DFT results

PBEsol gives trigonal BeZn₃SSe₃ (P3m1) a me* of 0.15 m₀.

r2SCAN gives LaNb2Ru3 (P4/mmm) (+0.8% biaxial strain in the (100) plane) a unit-cell parameter c of 10.84 angstrom, a mass per unit volume of 9.547 g/cm³, a mean nearest-neighbour distance of 2.739 angstrom, a shortest Ru–neighbor distance in the first coordination shell of 2.620 angstrom, a longest Ru–neighbour distance in the first coordination sphere of 3.193 angstrom and an out-of-plane strain normal to (100) of -0.423 %.

HSE06 predicts that rhombohedral CaB₂HfO₆ (R3̄c) has a calculated electronic band gap of 6.99 eV.

In the lab, unstrained BS (rhombohedral layered r-BS, R-3m) shows a band gap of 3.1 eV (powder, 300 K, UV-visible absorption spectroscopy). HSE06+D3 predicts that BS (Fmm2) (on the lattice of BSe) has a calculated electronic band gap of 2.56 eV.

HSE06+D3(BJ) predicts that monoclinic Hf₂ZrSSe₅ (Cm) has a V/N of 23.3 Å^3/atom.

MACE-MPA-0 (machine-learned potential) predicts that cubic ZrFe₅ (F4̄3m) has a G_VRH of 67.31 GPa, an aggregate Young's modulus Y (VRH) of 177.4 GPa, an elastic constant C11 of 238.5 GPa, an elastic constant C12 of 124.5 GPa, an elastic constant C44 of 75.22 GPa and a Γ-point frequency of the computational cell's topmost phonon branch of 296.8 cm-1.

HSE06 predicts that hexagonal HfB₂ (uniaxial strain ∥ [11̄00]: +2%, transverse dimensions constant) has a lowest optical phonon frequency at Γ (imaginary shown as negative) of 437.6 cm-1.

PBEsol+DMFT predicts that TiO (P-62m) (+4.5% biaxial strain in the (0001) plane, other dimensions held) has a calculated electronic band gap of 0.00 eV.

HSE06 gives tetragonal YZrZn₂ (P4/mmm) a bulk modulus B of 83 GPa.

MACE-MPA-0 (machine-learned potential) predicts that rhombohedral Zn₅S₃SeTe (R3m) has a G_VRH of 24.66 GPa, an aggregate Young's modulus Y (VRH) of 64.63 GPa, an elastic constant C11 of 94.14 GPa, an elastic constant C12 of 38.26 GPa, an elastic constant C13 of 33.51 GPa and an elastic constant C33 of 113.0 GPa.

r2SCAN gives ZrNi2P2 (P-3m1) a V/N of 14.3 Å^3/atom.

rVV10 predicts that In2Bi2Se5 (P-3m1) (-4.5% biaxial strain in the (0001) plane, other dimensions held) has an E(ε) − E(0) of 43.31 meV per atom and an average in-plane stress (tensile positive) of -5.945 GPa.

LDA predicts that tetragonal Zn₄SSe₂Te (I4̄2m) (-2% axial strain in the [001] direction) has a calculated direct band gap of 1.255 eV.

r2SCAN predicts that monoclinic K₂Lu₄TaNbO₁₂ (Cm) has a ΔHf of -3.30 eV/atom.

PET-OMat-S (machine-learned potential) predicts that chalcopyrite-type CuPN₂ (+1.5% axial strain in the [110] direction) has an E(ε) − E(0) of 1.463 meV per atom and a uniaxial tensile stress (negative in compression) of 3.233 GPa.

r2SCAN predicts that tetragonal Li₂InI₃ (P4̄m2) (4 GPa) (remark: without LO-TO splitting) has a highest optical phonon frequency at Γ of 427 cm-1.